WS3 in P4/ncc, at 1.5 GPa | HSE06 | calculated lowest direct bandgap 1.305 eV
orthorhombic MoSe4W in No. 51, -1% biaxial strain in the (100) plane | PBE+D3(BJ) | calculated lowest direct bandgap 0.986 eV; vs experiment: unstrained MoSe4W (alloy, P63/mmc): smallest direct gap = 1.6 eV (80 K, reflectance)